{"formula": "In5GaAs6", "sg": "Cm", "case": "(010) surface plane, 19.4 Å thick film", "xc": "DFT (PBE)", "conduction band minimum below the vacuum level [eV]": 4.53}
{"formula": "TiPtSi", "sg": "Pnma", "case": "(001) surface plane, 7.4 Å thick film", "xc": "DFT (PBE)", "work function Φ [eV]": 4.23}
{"formula": "Ni6TlAlN2", "sg": "P4/mmm", "case": "B_i^{0}, relative to the pure elements, supercell of 40 atoms", "xc": "PET-OMat-S (machine-learned potential)", "E_form [eV]": 1.07}
{"formula": "ordered In0.5Ga0.5S0.5Se0.5", "sg": "Cm", "xc": "PBE+D3(BJ)", "mean atomic volume [A^3/atom]": 25.3}
{"formula": "cesium lead bromide", "sg": "I4/mcm", "case": "(100) surface plane, 12.5 Å thick film", "xc": "DFT-LDA", "remark": "doubtful: it includes the strain energy of another functional's geometry", "γ_surf [J m⁻²]": 0.18}
{"formula": "CuZnS2", "sg": "P3m1", "case": "Ag substituting for Cu, under +2% of biaxial strain in the (0001) plane, 1 in 9", "xc": "PET-OMat-S (machine-learned potential)", "substitution energy E_sub [eV]": 0.54}
{"formula": "ScNbC2", "sg": "R-3m", "case": "(11-20) surface, 6.3 Å film", "xc": "DFT (PBEsol)", "work function Φ [eV]": 3.40}
{"formula": "HfNiGe2", "sg": "Pmn21", "case": "(100) surface plane, 5.8 Å thick film", "xc": "DFT (PBEsol)", "work function Φ [eV]": 4.39}
{"formula": "Sb2SeTe2", "case": "Br_Se in a sheet, biaxial strain ε∥ = +0.75%, Br doping level 25%", "xc": "DFT (PBEsol)", "remark": "doubtful: the moment doesn't fit the electron count, so bands are partly filled on this k-mesh", "theoretical maximum gap around the Fermi energy [eV]": 0.770, "theoretical highest occupied to lowest unoccupied eigenvalue gap [eV]": 0.000}
{"formula": "ordered Rb1.5K0.5HF", "sg": "I4/mmm", "case": "V_F^{0}, 32 atoms per supercell", "xc": "HSEsol", "theoretical maximum gap around the Fermi energy [eV]": 2.580, "theoretical highest occupied to lowest unoccupied eigenvalue gap [eV]": 1.107, "total magnetic moment per cell [μB]": 1, "max. atomic spin moment ms [μB]": 0.015}
{"formula": "3C-gallium phosphide", "xc": "PET-OMat-S (machine-learned potential)", "G_VRH [GPa]": 49.73, "VRH-averaged elastic modulus E [GPa]": 122.2, "elastic stiffness coefficient c11 [GPa]": 121.9, "elastic stiffness coefficient c12 [GPa]": 51.75, "elastic stiffness coefficient c44 [GPa]": 62.83, "ν_VRH": 0.229, "expt.": "shear modulus = 58 GPa (zincblende, isotropic polycrystal average), Young's modulus = 140 GPa, C11 = 143.9 GPa (zinc blende), C12 = 62.53 GPa (zincblende, single crystal, 300 K, n-type, 1-8e16 cm-3), C44 = 70.47 GPa (single crystal, 300 K), Poisson's ratio = 0.31 (single crystal)"}
{"formula": "Ta2TiC3", "sg": "I4/mmm", "case": "Zr substituting for Ti, 1 in 5", "xc": "DFT (PBEsol)", "lattice constant a [Å]": 3.128, "c [Å]": 13.27, "average nearest-neighbor distance at the 6-coordinate dopant site [Å]": 2.264, "relative change in volume per atom [%]": 1.491}
{"formula": "Ba2Li2CS", "sg": "P-6m2", "case": "(11-20) surface plane, 8.3 Å thick film", "xc": "r2SCAN meta-GGA", "γ_surf [J m⁻²]": 0.46}
{"formula": "TiNiS2", "sg": "Imm2", "case": "(010) surface plane, 5.6 Å thick film", "xc": "r2SCAN meta-GGA", "mean density of states in a window of roughly ±0.2 eV centred on EF [states/eV per atom]": 1.081}
{"formula": "PtPdNi2Si3Ge", "sg": "Pm", "xc": "MACE-MPA-0 (machine-learned potential)", "formation enthalpy [eV/atom]": -0.52}
{"formula": "ordered PdSn0.5Ge0.5", "sg": "Pmn21", "case": "(100) surface plane, 7.1 Å thick film", "xc": "DFT-LDA", "mean nearest-neighbour (NN) spacing [Å]": 2.495, "vertical distance between the film's topmost and bottommost nuclei [Å]": 5.377, "shortest interatomic contact [Å]": 2.411}
{"formula": "ordered TiTa0.5Nb0.5SiGe", "sg": "Pmm2", "xc": "PW91", "remark": "doubtful: it includes the strain energy of another functional's geometry", "formation enthalpy [eV/atom]": -0.36}
{"formula": "HfTi3N2", "sg": "Amm2", "xc": "PET-OMAD-S (machine-learned potential)", "G_VRH [GPa]": 122.5, "VRH-averaged elastic modulus E [GPa]": 303.5, "ν_VRH": 0.239, "longitudinal wave velocity of the polycrystalline aggregate [km/s]": 6.867, "vt (polycrystal) [km/s]": 4.023, "Debye temperature (elastic) [K]": 567.7}
{"formula": "ordered K0.5Rb0.5H", "sg": "P4/mmm", "xc": "GW (G₀W₀@PBE)", "theoretical VBM–CBM gap [eV]": 5.08}
{"formula": "silica", "sg": "Pna21", "xc": "PET-OMAD-S (machine-learned potential)", "mean atomic volume [A^3/atom]": 15.2, "expt.": "SiO2 (P3221): volume = 12.57 Å³/atom (diffraction)"}
{"formula": "HfSSe", "sg": "R3m", "case": "2D form, 1 monolayer", "xc": "PBE+D3(BJ)", "remark": "doubtful", "conduction band minimum below the vacuum level [eV]": 5.62}
{"formula": "ordered Ba0.5Sr0.5TiO3", "sg": "Pm", "case": "As_O (site 4 of 4), 1 in every 18 substituted", "xc": "DFT (PBE)", "remark": "doubtful: it includes the strain energy of another functional's geometry", "substitution energy E_sub [eV]": 7.39}
{"formula": "ordered AlP0.5As0.5", "sg": "R3m", "case": "+4.5% in-plane biaxial strain, (0001)-oriented (pseudocubic {111})", "xc": "PBEsol+D3(BJ)", "theoretical maximum gap around the Fermi energy [eV]": 1.110, "theoretical highest occupied to lowest unoccupied eigenvalue gap [eV]": 1.110}
{"formula": "Cd3S2Se", "sg": "P3m1", "xc": "PBE+D3(BJ)", "remark": "doubtful: it includes the strain energy of another functional's geometry", "formation enthalpy [eV/atom]": -0.63}